formula; space group; method; calculated band gap [eV]; experimental value
cubic CsCuTeS3; P213; an optimally tuned hybrid with spin-orbit coupling; 3.21; CsCuTeS3 (cubic): band gap 2.15 eV
orthorhombic Cr6AlSi2B6; Cmmm; DFT-PBEsol; 0.00; -
orthorhombic ZrSn2O6; Pmn21; DD-RSH-CAM with spin-orbit coupling; 4.14; -
trigonal SiC; P-3m1; DFT-HSE06; 1.19; SiC (α (wurtzite), P63mc): band gap 3.3 eV (indirect)
hexagonal ZnInF3; P63/mmc; TASK; 4.80; -
rhombohedral SiO2; R32; DFT-r2SCAN; 6.39; SiO2 (phase not stated): band gap 9.0 eV (indirect)
hexagonal GaSiSbTe; P-6m2; DFT-HSE06; 0.53; -
CoSc(BO3)2; R-3; DFT-HSE06; 4.07; -
tetragonal K2ZnAlAs2Cl; I-4m2; r2SCANh; 1.77; -
triclinic ordered Sr2Ge0.5Si0.5B2O7; P1; G0W0 with spin-orbit coupling; 7.75; -
tetragonal Be9Sb2SiTe8; P-4m2; DFT-HSE06; 1.73; -
trigonal Hg2O; P3121; r2SCAN+D4; 0.61; -
monoclinic SrMoO4; P21/c; r2SCAN+U; 4.58; -
monoclinic Ti2PoO6; C2/m; r2SCANh; 2.46; -
CaB2O4(I); -; an optimally tuned hybrid; 9.04; -
monoclinic NbOI2; C2; G0W0 with spin-orbit coupling; 1.83; NbOI2 (C2): optical gap 1.74 eV (nanostructure, 100 nm, optical absorption)